DFT results

DFT-HSE06 gives triclinic barium bismuth oxide Ba8Bi4O17 in P1 an ε_inf of 4.41, an index of refraction (n) of 2.10, a birefringence δ of 0.104, a reflectance in the transparent region below the gap of 0.126 and an electronic polarizability of 67.4 Å³ per formula unit.
DFT-r2SCAN gives Lu3NbO7 in P-1 an ε_inf of 4.57, an ionic contribution to the dielectric constant of 45.0, an index of refraction (n) of 2.14, a birefringence δ of 0.081, a reflectance in the transparent region below the gap of 0.131 and an electronic polarizability of 18.1 Å³ per formula unit.
DFT-HSE06 gives leningradite (PbCu3V2O8Cl2) an ε_inf of 4.41, an index of refraction (n) of 2.10, a birefringence δ of 0.131, a reflectance in the transparent region below the gap of 0.126 and an electronic polarizability of 29.3 Å³ per formula unit. In the lab, it shows a refractive index of 2.29 (leningradite, single crystal, at 589 nm, middle principal value).
DFT-HSE06 predicts that orthorhombic SrCaMgSbAs in Cmc21 has an ε_inf of 8.26, an index of refraction (n) of 2.87, a birefringence δ of 0.052, a reflectance in the transparent region below the gap of 0.234 and an electronic polarizability of 24.1 Å³ per formula unit.
DFT-HSE06 gives trigonal manganese palladium oxide MnPd2O6 in P-31m an ε_inf of 7.83, an index of refraction (n) of 2.80, a birefringence δ of 1.329, a reflectance in the transparent region below the gap of 0.224 and an electronic polarizability of 16.3 Å³ per formula unit.
DFT-HSE06 predicts that rhombohedral indium molybdenum oxide In6MoO12 in R-3 has an ε_inf of 4.78, an index of refraction (n) of 2.19, a birefringence δ of 0.071, a reflectance in the transparent region below the gap of 0.139 and an electronic polarizability of 31.1 Å³ per formula unit.
DFT-HSE06 gives monoclinic BiCuTeO6 in P2/c an ε_inf of 4.45, an index of refraction (n) of 2.11, a birefringence δ of 0.327, a reflectance in the transparent region below the gap of 0.127 and an electronic polarizability of 16.0 Å³ per formula unit.
DFT-HSE06 predicts that CaB3O3(OH)5·H2O in P-1 has an ε_inf of 2.38, an index of refraction (n) of 1.54, a birefringence δ of 0.058, a reflectance in the transparent region below the gap of 0.046 and an electronic polarizability of 12.6 Å³ per formula unit. In the lab, it shows a refractive index of 1.535 (meyerhofferite, single tabulated value).
DFT-HSE06 predicts that monoclinic sodium yttrium pyrophosphate (NaYP2O7) in P21 has an ε_inf of 2.45, an index of refraction (n) of 1.56, a birefringence δ of 0.020, a reflectance in the transparent region below the gap of 0.048 and an electronic polarizability of 11.9 Å³ per formula unit.
r2SCAN and r2SCAN+rVV10 predicts that monoclinic Tl4GeS4 in Cc has an ε_inf of 7.69, an ionic contribution to the dielectric constant of 20.6, an index of refraction (n) of 2.77, a birefringence δ of 0.135, a reflectance in the transparent region below the gap of 0.221 and an electronic polarizability of 40.5 Å³ per formula unit.
r2SCAN+U and HSE06 gives tetragonal Ba2CoSbO6 in I4/mmm an ε_inf of 4.96, an ionic contribution to the dielectric constant of 19.5, an index of refraction (n) of 2.23, a birefringence δ of 0.239, a reflectance in the transparent region below the gap of 0.145 and an electronic polarizability of 18.2 Å³ per formula unit.
DFT-r2SCAN gives orthorhombic hafnium sulfate (Hf(SO4)2) in Pnma an ε_inf of 3.15, an ionic contribution to the dielectric constant of 6.85, an index of refraction (n) of 1.78, a birefringence δ of 0.042, a reflectance in the transparent region below the gap of 0.078 and an electronic polarizability of 12.7 Å³ per formula unit.
DFT-HSE06 gives monoclinic cadmium metavanadate (CdV2O6) in C2/m an ε_inf of 4.00, an index of refraction (n) of 2.00, a birefringence δ of 0.140, a reflectance in the transparent region below the gap of 0.111 and an electronic polarizability of 14.6 Å³ per formula unit.
DFT-r2SCAN gives cubic copper(I) hexafluorophosphate (CuPF6) in Fm-3m (remark: has imaginary modes) an ε_inf of 2.05, an index of refraction (n) of 1.43, a birefringence δ of 0.000, a reflectance in the transparent region below the gap of 0.032, an electronic polarizability of 6.98 Å³ per formula unit and a largest ωLO among the polar modes of 882 1/cm.
DFT-HSE06 gives PbSeO3 in P21/m an ε_inf of 4.13, an index of refraction (n) of 2.03, a birefringence δ of 0.120, a reflectance in the transparent region below the gap of 0.116 and an electronic polarizability of 9.73 Å³ per formula unit. Experimentally, it has a refractive index of 2.12 (mineral optics).
DFT-HSE06 gives tetragonal CaMn(SeO4)2 in I-4m2 an ε_inf of 2.98, an index of refraction (n) of 1.73, a birefringence δ of 0.097, a reflectance in the transparent region below the gap of 0.071 and an electronic polarizability of 14.8 Å³ per formula unit.